LDA gives RuWMoO8 in Cm (-1.5% biaxial strain in the (100) plane) a mean density of states in a window of roughly ±0.4 eV centred on EF of 0.235 states/eV per atom. LDA predicts that Ba2ZrBiO6 in P21/c has a mean density of states in a window of roughly ±0.4 eV centred on EF of 0.199 states/eV per atom. r²SCAN predicts that TiFeIrZn intermetallic in F4̄3m (↑↑↓↓) has a mean density of states in a window of roughly ±0.4 eV centred on EF of 0.787 states/eV per atom and a maximum local spin moment of 2.743 μ_B. BLYP predicts that Al₈CN₄S₂Si in Amm2 (-4.5% uniaxial strain parallel to [100]) has a mean density of states in a window of roughly ±0.4 eV centred on EF of 0.113 states/eV per atom. rev-vdW-DF2 gives Pt₄S₇Se₃Ta in P3m1 ([11̄00], [0001] shear strain component = +2.25%) a mean density of states in a window of roughly ±0.4 eV centred on EF of 0.249 states/eV per atom, a strain energy of 0.719 meV/atom and a shear stress of 0.521 GPa. GGA-PBEsol predicts that BiC₂P₃Y₈ in Amm2 has a mean density of states in a window of roughly ±0.4 eV centred on EF of 0.666 states/eV per atom. GGA-PBEsol gives tetragonal O₄V₂Zn (ε_biax = +2% in the (100) plane) a mean density of states in a window of roughly ±0.4 eV centred on EF of 0.641 states/eV per atom, a maximum local spin moment of 1.583 μ_B, a strain energy of 7.472 meV/atom and an average in-plane stress (tensile positive) of 5.985 GPa. When unstrained O4V2Zn (I41/amd) is measured, the ordered moment is 0.65 μB (for V, 1.8 K, neutron powder diffraction). GGA-PBEsol gives Cu₂HgPbS₃Se in Cc a mean density of states in a window of roughly ±0.4 eV centred on EF of 0.399 states/eV per atom and a relative energy E_rel (reference: Cm ordering) of 1.356 meV/atom. LDA predicts that C₂SiTi₃ in P6₃/mmc (external pressure of 3 GPa) has a mean density of states in a window of roughly ±0.4 eV centred on EF of 0.310 states/eV per atom. GGA-PBEsol gives Ca₄Co₃Ir₃Pb₂ intermetallic in R3̄m (ε_biax = +3% in the (0001) plane) a mean density of states in a window of roughly ±0.4 eV centred on EF of 0.997 states/eV per atom, a spin polarisation of the electronic states near the Fermi level of -37.11 %, a maximum local spin moment of 1.213 μ_B, a strain energy of 18.42 meV/atom and an average in-plane stress (tensile positive) of 5.182 GPa. mBEEF predicts that Al₅InN₅Sb in P3m1 has a mean density of states in a window of roughly ±0.4 eV centred on EF of 0.087 states/eV per atom. r2SCAN+D3(BJ) predicts that MoSSe₃Ta in P3̄m1 (external pressure of 8 GPa) has a mean density of states in a window of roughly ±0.4 eV centred on EF of 0.326 states/eV per atom, a GH of 50.91 GPa, a VRH-averaged elastic modulus E of 130.8 GPa, a C11 of 226.9 GPa, a C12 of 78.11 GPa and a C13 of 40.64 GPa.